Calculated properties

With PET-MAD-S 1.6 (machine-learned potential), we obtain for 2H delafossite CuInO2 an average volume per atom of 14 Å³ per atom. Experiment gives CuInO2 (R-3m) a volume of 13.60 Å³/atom (diffraction).
Calculations on PbRuO3 (Pm-3m) with DFT (r2SCAN) yield a calculated E_gap of 0.0 eV.
Calculations on TaMo (Pm-3m, No. 221) with DFT (PBE) yield an average volume per atom of 17 Å³ per atom.
With rev-vdW-DF2, we obtain for Ge2SbGaTe5 (P3m1, No. 156) (+0.8% isotropic strain within the (0001) plane) a DOS within ~0.2 eV of E_F of 0.278 states/eV per atom, an energy difference ΔE with respect to the unstrained lattice of 0.658 meV atom⁻¹ and a mean biaxial stress (tension positive) of 0.512 GPa.